Simulation summary

## LaBi4Fe5O15 in P1
r²SCAN+U results
volume: 12.4 Å³ per atom

## Li2Cu3Si in R-3m
r2SCAN results
volume: 13.2 Å³ per atom

## Li2CdI4 in Pnma
r²SCAN+rVV10 results
volume: 32.7 Å³ per atom

## Mg7Tl2 in P-31m
r2SCAN results
volume: 23.3 Å³ per atom

## NiAs-type titanium monoarsenide in P63/mmc
r2SCAN results
volume: 17.6 Å³ per atom

## La3Co2Sn7 in Cmmm
r2SCAN results
volume: 24.7 Å³ per atom
experiment: volume = 24.28 Å³/atom (diffraction)

## La2Y2O in P4/mmm
r²SCAN+rVV10 results
volume: 26.5 Å³ per atom

## Cu3ScS3 in R-3
HSE06 results
volume: 16.6 Å³ per atom

## Y2CuTe in Cmcm
r²SCAN+rVV10 results
volume: 25.2 Å³ per atom

## sinoite (disilicon dinitride oxide)
r²SCAN+rVV10 results
volume: 11.8 Å³ per atom
experiment: volume = 11.81 Å³/atom (diffraction)

## CaRhP in Pnma
r²SCAN+rVV10 results
volume: 17.2 Å³ per atom

## Th6PtC4 in C2/m
r²SCAN+rVV10 results
volume: 21.7 Å³ per atom

## CaCu5 in P6/mmm
r2SCAN results
volume: 14.7 Å³ per atom

## Pb3SnTe4 in Cmmm
r²SCANh results
volume: 34.1 Å³ per atom

## Sb4Te3Se3 in Pmc21
HSE06+D3 results
volume: 28.6 Å³ per atom

## Zr2Nb2C3 in C2/m
r2SCAN results
volume: 13.8 Å³ per atom

## strontium yttrium niobate (Sr2YNbO6) in P21/c
r²SCANh results
volume: 14.0 Å³ per atom
experiment: volume = 14.05 Å³/atom (293 K, diffraction)

## K2MgS2 in Ibam
r2SCAN results
volume: 27.6 Å³ per atom

## Hg3TeS2 in C2
r²SCAN+rVV10 results
volume: 26.4 Å³ per atom

## Sc2WC2 in P-3m1
r2SCAN results
volume: 13.8 Å³ per atom

## CuMn2(PO4)3 in P-1
r2SCAN results
volume: 11.6 Å³ per atom

## La2ON in R-3m
PBEsol results
volume: 17.3 Å³ per atom

## YOsSi in Pnma
r2SCAN results
volume: 17.9 Å³ per atom

## Sc12Ni6Bi in Im-3
r2SCAN results
volume: 19.5 Å³ per atom